Simulation summary

We ran r2SCAN+rVV10 on Cs2ZnFeO4 (I-4) and found that its largest atom-resolved magnetic moment is 2.89 μ_B, its magnetization is 0.00 T and its min(E_non-FM) − E_FM is -8.6 meV per magnetic atom.
When BiUTaO6 (P-1, triclinic) is calculated with DFT-r2SCAN, the crystal density is 9.88 g/cc, the formation energy with respect to competing phases is 64 meV per atom and the cohesive energy is 6.43 eV atom⁻¹.
When Li2NiF6 (P42/mnm, tetragonal) is calculated with DFT-r2SCAN, the decomposition energy per F2 released is 2.26 eV per molecule and the mass of F2 liberated in step 1 per unit mass of starting material is 10.2 %.
When NbPt3 (P63/mmc) is calculated with DFT-PBE, the B_0 is 251 GPa.
We ran DFT-r2SCAN on thiospinel CuV2S4 and found that its total magnetic moment per atom is 0.43 μB/atom.
When Na2Se2 (P63/mmc, hexagonal) is calculated with r2SCAN+rVV10, the heat of formation is -0.99 eV atom⁻¹. Measurements on Na2Se2 (P63/mmc) find a formation enthalpy of -193.9 kJ/mol for NaSe (reaction calorimetry in liquid ammonia).
We ran DD-r2SCANH with spin-orbit coupling on chalcopyrite LiGaTe2 and found that its difference between the lowest direct and fundamental band gaps (E_dir − E_g) in DD-r2SCANH is 0.25 eV.
We ran DFT-r2SCAN on NiI (P-3m1, trigonal) and found that its heat of formation is 0.02 eV atom⁻¹.
We ran DFT-r2SCAN on Lu6O7S2 (P-3m1) and found that its crystal density is 9.42 g/cc, its formation energy with respect to competing phases is 34 meV per atom and its cohesive energy is 7.01 eV atom⁻¹.
We ran DFT-r2SCAN on ThMn12B6 (C2/m, monoclinic) (remark: the magnetic order is undecided) and found that its total magnetic moment per atom is 0.00 μB/atom.
When Cs2NaRuCl6 (P-3m1, trigonal) is calculated with DFT-r2SCAN, the theoretical min. direct gap is 0.65 eV.
We ran DFT-HSE06 on Al3BC3 (P63, hexagonal) and found that its theoretical min. direct gap is 2.51 eV.
We ran r2SCAN+rVV10 on Li2ThF6 (P321, trigonal) and found that its atomic volume is 10.9 Å3/atom.
When PbAl2O4 (Ama2, orthorhombic) is calculated with DFT-r2SCAN, the heat of formation is -2.71 eV atom⁻¹.
When Mn2Pt3In2 (Cmm2, orthorhombic) is calculated with DFT-r2SCAN, the largest atom-resolved magnetic moment is 4.11 μ_B, the magnetization is 0.00 T, the Fermi-level spin polarization magnitude is 0.0 % and the min(E_non-FM) − E_FM is -48 meV per magnetic atom.
We ran DFT-PBE on L12 TiCo3 (Pm-3m) and found that its atomic volume is 11.7 Å3/atom. Experimentally, it has a volume of 11.38 Å³/atom (diffraction).
When Nb2B3 (Cmcm, orthorhombic) is calculated with DFT-PBE, the shear modulus G is 211 GPa and the Young's modulus of elasticity is 506 GPa.
When Ra3Ba2Zr3O11 (P4mm) is calculated with DFT-r2SCAN, the atomic volume is 16.9 Å3/atom.
We ran DFT-HSE06 on POBrCl4 (Cm, monoclinic) and found that its theoretical energy band gap is 3.89 eV.
When LuAlO3 (Ia-3, cubic) is calculated with DFT-HSE06, the heat of formation is -3.40 eV atom⁻¹.
We ran r2SCAN+rVV10 on KSnSbI6 (P312, trigonal) and found that its atomic volume is 44.4 Å3/atom.
We ran G0W0@HSE06 on InVF3 (Pm-3m, cubic) (start: HSE06) and found that its E_g (G0W0/HSE06) is 3.43 eV, its smallest same-spin direct gap from G0W0 on top of HSE06 is 3.43 eV, its splitting between majority- and minority-spin conduction band edges in HSE06-based G0W0 is 0.00 eV and its energy separation between spin-up and spin-down valence band maxima from one-shot GW on HSE06 is 0.00 eV.
When V3AlN (Pm-3m) is calculated with DFT-r2SCAN, the shear modulus G is 75 GPa and the Young's modulus of elasticity is 195 GPa.
We ran DFT-r2SCAN on RbAuO2 (Cmcm, orthorhombic) and found that its atomic volume is 21.7 Å3/atom. As measured, RbAuO2 (Cmcm) has a volume of 20.89 Å³/atom (diffraction).